lutetium niobate (LuNbO4) (space group Cmmm) was studied in r2SCAN, where its ΔEf equals -3.34 eV per atom.
Within SCAN, NbC (space group F-43m) (remark: doubtful: it includes the strain energy of another functional's geometry) is found to have a total energy with respect to the NaCl-type structure of 525.9 meV atom⁻¹.
w-boron nitride (space group P63mc) was studied in PBEsol, where its theoretical density equals 3.503 g/cm3, its ⟨dNN⟩ equals 1.560 Å, its a equals 2.542 Å, its unit-cell parameter c equals 4.205 Å and its B-site bond length averaged over the 4 nearest neighbours equals 1.563 Å. As measured, it has a density of 3.49 g/cm³ (wurtzite, calculated from X-ray data) and a = 2.54 Å (wurtzite, powder, X-ray diffraction).
Within HSE06, Bi2 Se1 Te1 (space group P3m1) (in the unit cell of Sb2TeSe) (remark: doubtful: the step to a band edge, which was taken from another method's bands, may not hold here) is found to have a calculated Eg (direct) of 0.244 eV.
Within PBEsol, Ga1 In1 O6 Sc2 (space group R3) ((0001) biaxial strain, ε∥ = -3.6%, ε⊥ = 0) is found to have an average in-plane stress (tensile positive) of -19.99 GPa.
Al3 In1 O6 (space group R3) (R3 configuration, 50% heteroatomic pairs) was studied in PBEsol, where its a equals 4.963 Å, its unit-cell parameter c equals 13.32 Å, its theoretical density equals 5.117 g/cm3 and its ⟨dNN⟩ equals 1.898 Å.
TaTi5C4Si2 (space group P-3m1) (+2.25% shear strain between [1-100] and [11-20]) was studied in LDA, where its calculated energy band gap equals 0.00 eV.
Within PET-OMat-S (machine-learned potential), N2 Nb1 Zr1 (space group P-6m2) is found to have an atomic volume of 11.5 Å^3/atom.
Within r2SCAN, Al1 La2 O6 Ru1 (space group P4/mmm) is found to have a DOS(EF) of 0.156 states/eV per atom, a degree of spin polarisation around EF of -99.10 % and a largest local spin magnetic moment μ_spin of 0.578 Bohr magnetons.
Within PBEsol, S2 Se1 Te1 Zn4 (space group P3m1) is found to have an a of 3.962 Å, a unit-cell parameter c of 13.00 Å, a theoretical density of 5.001 g/cm3 and a ⟨dNN⟩ of 2.374 Å.
Within Stillinger-Weber (force field), Cd3HgTe4 (space group P-43m) is found to have a vL (polycrystal) of 3.235 km/s, an aggregate shear-wave velocity VS of 1.696 km/s and an elastic-constant Debye temperature TD of 174.5 K.
A free-standing 2D crystal of S1 Se1 V1 was studied in BLYP (remark: doubtful), where its IP equals 5.61 eV.
Within revPBE, La5 Sn3 (space group P63/mcm) is found to have an atomic volume of 35.6 Å^3/atom.
Within r2SCAN, Si1 Sn1 (space group Cm) is found to have an atomic volume of 26.9 Å^3/atom.
C1 Eu1 Se1 Zn2 (space group P3m1) ((0001) plane strained biaxially by -1%) was studied in MACE-MPA-0 (machine-learned potential), where its energy difference ΔE with respect to the unstrained lattice equals 1.377 meV atom⁻¹ and its average in-plane stress (tensile positive) equals -1.253 GPa.
Within r2SCAN, Ir2 Pd1 Pt3 Si3 (space group Amm2) (in the unit cell of Co2Pt3PdSi3) is found to have an average DOS within approximately ±0.2 eV of the Fermi level of 0.448 states/eV per atom.
Ge1 In1 Pd2 (space group C222) was studied in BLYP (remark: doubtful: it includes the strain energy of another functional's geometry), where its ΔEf equals -0.02 eV per atom.
Ca1 Ge4 La1 Pd4 (space group C2/m) was studied in PBE, where its calculated energy band gap equals 0.00 eV.
Within HSE06@PBE, In4 S1 Se2 Te1 (space group P3m1) is found to have a calculated Eg (direct) of 0.609 eV.
Within PBE, C3 N1 Ti4 (space group R-3m) is found to have an atomic volume of 10.0 Å^3/atom.
delafossite ScAgO2 (space group R-3m) was studied in PBE, where its CBM effective mass equals 0.56 m0.
Within SevenNet-0 (machine-learned potential), BaSr2Nb3O9 (space group P4/mmm) (remark: without LO-TO splitting) is found to have an ω_max(Γ) of 597 cm-1.
GaAlBP3 (space group C2221) (+4.5% shear strain between [010] and [001]) was studied in PBE, where its ⟨dNN⟩ equals 2.127 Å, its shortest P–neighbor distance in the first coordination shell equals 1.997 Å and its first-shell P bond distance (max.) equals 2.054 Å.
Cd3 Se2 Te1 (space group P3m1) ((0001) plane strained biaxially by +3%) was studied in r2SCAN, where its lattice strain Δd/d0 of the (0001) planes equals -2.507 %.
SiO2 (space group C2) (+2% biaxial strain in the (001) plane) was studied in non-SCC DFTB (tight binding), where its atomic volume equals 16.6 Å^3/atom. Experiment gives unstrained SiO2 (P3221) a volume of 12.57 Å³/atom (diffraction).
Within PBE, Au3 Cl6 Li2 (space group C2/m) (under 1.5 GPa pressure) (remark: doubtful) is found to have an average DOS within approximately ±0.4 eV of the Fermi level of 0.377 states/eV per atom.
Cd2 Se1 Te1 (space group P-4m2) ((001) plane strained biaxially by -1.6%) was studied in PBEsol, where its lowest optical phonon frequency at Γ (imaginary shown as negative) equals 32.13 cm-1.
Within HSE06, Cd1 Hg1 S1 Se1 (space group P3m1) is found to have a calculated energy band gap of 0.73 eV.
rubidium hexafluoroplatinate(IV) (Rb2PtF6) (space group P-3m1) was studied in PBE, where its ε(0) equals 7.5.
Within PBEsol, Mg4S3Te (space group P3m1) is found to have a compression modulus of 50 GPa.
Within PBEsol, Ba1 O6 Pb1 Zr2 (space group P4/mmm) (+1.5% strain applied along the [110] axis) is found to have a mean lateral strain ε_lat of -0.415 %.
Al1 B1 P2 (space group P3m1) (in the unit cell of GaBP2) was studied in PBEsol, where its calculated Eg (direct) equals 1.184 eV.